Crystal & Symmetry & System & Method & Remark & Result & expt. \\
\hline
NiO & R-3m & +0.75% uniaxial strain along [1-100] & rigid-ion Morse (force field) & - & mean atomic volume 9.2 A^3/atom & unstrained NiO (Fm-3m): volume 9.11 Å³/atom (diffraction) \\
IrCu4Ag & P3m1 & +3% uniaxial strain along [11-20] & AM05 & doubtful: the average over energy may be far from the value at the Fermi level itself, and can even change the other way & electronic density of states near the Fermi level (within about 0.2 eV) 0.544 states/eV per atom & - \\
D019 WIr3 & P63/mmc & +4.5% shear strain between [11-20] and [1-100] & DFT-r2SCAN & - & calculated energy band gap 0.00 eV & - \\
tetragonal Al₄CeGa₂Ir & P4/mmm & - & DFT-PBEsol & - & elastic tensor component C44 67.22 GPa; Poisson's ratio (Voigt–Reuss–Hill average) 0.258; polycrystalline longitudinal sound velocity 5.284 km/s; polycrystalline transverse sound velocity 3.017 km/s; Debye temperature from elastic constants 380.6 K & - \\
orthorhombic Pb₂Rh₆SnTi₃ & Immm & - & DFT-PBEsol & - & electronic density of states near the Fermi level (within about 0.4 eV) 0.591 states/eV per atom; G_VRH 70.70 GPa; VRH Young's modulus 189.2 GPa; Poisson's ratio (Voigt–Reuss–Hill average) 0.338; polycrystalline longitudinal sound velocity 5.027 km/s; polycrystalline transverse sound velocity 2.487 km/s & - \\
monoclinic C₁₈H₁₉F₂FeN₆O₃S₂ & Cc & - & LDA+U & - & net magnetization 0.10 μ_B/atom & - \\
Zr2TiS3Se3 & R3 & -1% uniaxial strain along [11-20] & vdW-DF3-opt2 & doubtful: the gap is so narrow that the bands may be crossed or inverted & calculated minimum vertical band gap 0.609 eV & - \\
tetragonal Mg₂MoW & P4mm & - & WC & - & electronic density of states near the Fermi level (within about 0.2 eV) 0.728 states/eV per atom; average Fermi velocity 3.459 10⁵ m/s & - \\
tetragonal BrCN & I4mm & - & AFQMC & - & crystal binding energy relative to isolated atoms 4.095 eV per atom & - \\
Y2MnCo3 & R-3m & - & N12 & - & formation energy from the elements -0.15 eV per atom & - \\
rhombohedral O₉Sc₄Sr₃ & R3 & - & SevenNet-0+D3(BJ) (machine-learned potential) & without LO-TO splitting & ω_max(Γ) 708 cm^-1 & - \\
rhombohedral Ag₂AlCl₆Na & R3 & at 6 GPa & HLE17 & - & hole effective mass (harmonic mean over directions) 2.850 m₀ & - \\
hexagonal Al₃BIr₆Y₂ & P-6m2 & - & DFT-HSE06 & - & calculated energy band gap 0.00 eV & - \\
rhombohedral AgInSe₂ & R-3m & -1% uniaxial strain along [11-20] & DFT-PBEsol & - & electronic density of states near the Fermi level (within about 0.2 eV) 0.370 states/eV per atom; average Fermi velocity 4.709 10⁵ m/s; elastic strain energy 0.511 meV per atom; uniaxial normal stress (compression negative) -0.706 GPa & - \\
AlC₂Ti₃ MAX phase & - & -1% biaxial strain in the (11-20) plane & DFT-r2SCAN & - & calculated energy band gap 0.00 eV & unstrained AlC2Ti3 (MAX phase, P63/mmc): band gap 0 eV (a metal, no gap) \\
Ca4Mg4Si3Ge & I4mm & +1.5% biaxial strain in the (001) plane, other dimensions held & DFT-HSE06 & - & average nearest-neighbor distance 2.893 Å; d_min(Mg–first shell) 2.781 Å; maximum first-shell bond length around magnesium 3.371 Å & - \\